First-principles data

We ran MN15-L on Li2O in Fm-3m (-1.5% biaxial strain in the (110) plane) and found that its calculated electronic band gap is 5.36 eV. Experiment gives unstrained Li2O (Fm-3m) an optical gap of 6.6 eV (optical absorption).
When In2Si2O7 in C2/m (-2% uniaxial strain along [001]) is calculated with SOGGA (remark: without LO-TO splitting), the top zone-centre optical mode is 1140 cm-1. In experiments on unstrained In2Si2O7 (C2/m), the highest zone-centre phonon is 1175 cm⁻¹ (infrared spectroscopy).
We ran r2SCAN on Sr2BN2I in R-3m (remark: doubtful) and found that its harmonic mean of the directional hole effective masses is 3.603 m_0.
When STe2Zn3 in P63mc, no. 186 is calculated with HSE06 (remark: doubtful: it includes the strain energy of another functional's geometry), the formation enthalpy is -0.67 eV atom⁻¹.
When GaAl4BAs6 in Cm is calculated with PBEsol, the calculated E_g^dir is 0.566 eV.
We ran vdW-DF2 on AgPtTi in P4/nmm, no. 129 and found that its calculated electronic band gap is 0.00 eV.
When tungsten trioxide (WO3) in Pbcm, no. 57 is calculated with PBEsol, the atomic volume is 13.9 Å³/atom. Measurements on WO3 (P21/c) find a volume of 13.24 Å³/atom (diffraction).
When O8TiW2 in P-3m1, no. 164 is calculated with r2SCAN+D3(BJ), the atomic volume is 15.0 Å³/atom.